{"compound": "K2MgH4", "space_group": "I4/mmm, no. 139", "method": "LDA", "calculated smallest direct gap [eV]": 3.636}
{"compound": "MgHg2ZnTe4", "space_group": "P-4m2, no. 115", "system": "+1% uniaxial strain along [001]", "method": "DD-RSH-CAM", "calculated smallest direct gap [eV]": 1.291}
{"compound": "BeHgCdS3", "space_group": "Imm2, no. 44", "system": "on the lattice of BeHgZnS3", "method": "HSE06", "calculated smallest direct gap [eV]": 2.174, "median photon energy of the optical transitions [eV]": 7.217}
{"compound": "TlLuTe2", "space_group": "P63/mmc", "system": "on the lattice of CsLuTe2", "method": "HSE06", "calculated smallest direct gap [eV]": 2.682, "G_VRH [GPa]": 11.09, "Young's modulus (Voigt–Reuss–Hill average) [GPa]": 27.34, "stiffness matrix element C11 [GPa]": 42.23, "stiffness matrix element C12 [GPa]": 9.59, "stiffness matrix element C13 [GPa]": 4.07}
{"compound": "LiC2O2", "space_group": "C2/m, no. 12", "method": "GW (G₀W₀@r2SCAN)", "calculated smallest direct gap [eV]": 5.477}
{"compound": "GeSi2C2Sn", "space_group": "I-4m2", "method": "HISS", "remark": "doubtful", "calculated smallest direct gap [eV]": 0.579}
{"compound": "Pt3PdS8", "space_group": "R-3m, no. 166", "method": "rMS-RPBEl", "calculated smallest direct gap [eV]": 0.765}
{"compound": "Sn2HfPbO6", "space_group": "P4mm, no. 99", "method": "HSE06", "calculated smallest direct gap [eV]": 3.349}
{"compound": "C6H16O4P2", "space_group": "P-1, no. 2", "system": "at 4 GPa", "method": "B1WC", "calculated smallest direct gap [eV]": 5.630}
{"compound": "zirconium germanate", "space_group": "P4/nbm, no. 125", "system": "+2% biaxial strain in the (001) plane", "method": "HSE06", "calculated smallest direct gap [eV]": 5.078, "strain-induced change in total energy [meV/atom]": 11.32, "direction-averaged in-plane stress σip (positive for tension) [GPa]": 8.592}
{"compound": "half-Heusler VCoGe", "method": "WC", "calculated smallest direct gap [eV]": 1.287}
{"compound": "C4H6N4O3Se2", "space_group": "P-1, no. 2", "system": "at 1 GPa", "method": "LDA", "calculated smallest direct gap [eV]": 3.143}
{"compound": "Cs2HgSe2", "space_group": "C2/m, no. 12", "method": "HSE06", "calculated smallest direct gap [eV]": 2.624, "measured": "Cs2HgSe2 (Pbam): optical gap 3.0 eV (at an unstated temperature, by diffuse reflectance, on a powder)"}
{"compound": "HgZn4S3Se2", "space_group": "Imm2, no. 44", "method": "HSE06", "calculated smallest direct gap [eV]": 2.034}
{"compound": "Li2Ba2AsBi", "space_group": "P-6m2, no. 187", "method": "PBE0", "calculated smallest direct gap [eV]": 1.812}
{"compound": "BaSrY2O5", "space_group": "P-1, no. 2", "system": "+0.75% biaxial strain in the (001) plane", "method": "HSE06", "calculated smallest direct gap [eV]": 4.778}
{"compound": "Cr2MoS2Se4", "space_group": "P3m1", "method": "r²SCAN", "calculated smallest direct gap [eV]": 0.770}
{"compound": "La2Nb2SiO9", "space_group": "C2/m", "method": "r²SCAN", "calculated smallest direct gap [eV]": 0.671}
{"compound": "Ba5Bi4", "space_group": "Cmce, no. 64", "method": "HSE06", "calculated smallest direct gap [eV]": 0.820}
{"compound": "C6F8O4", "space_group": "P-1, no. 2", "system": "+3% uniaxial strain along [100], other dimensions held", "method": "B3PW91", "calculated smallest direct gap [eV]": 4.924}
{"compound": "GaAl3N2P2", "space_group": "P3m1, no. 156", "method": "HSE12", "calculated smallest direct gap [eV]": 0.361}
{"compound": "Zr4Fe2Pt2SbAs3", "space_group": "C2", "system": "-3% biaxial strain in the (100) plane", "method": "vdW-DF3-opt2", "calculated smallest direct gap [eV]": 1.283}
{"compound": "Na3NO3Se", "space_group": "R3c, no. 161", "method": "HSE06", "calculated smallest direct gap [eV]": 4.054}
{"compound": "CS14", "space_group": "R-3m, no. 166", "system": "at 2 GPa", "method": "PBEsol+D3(BJ)", "calculated smallest direct gap [eV]": 2.371}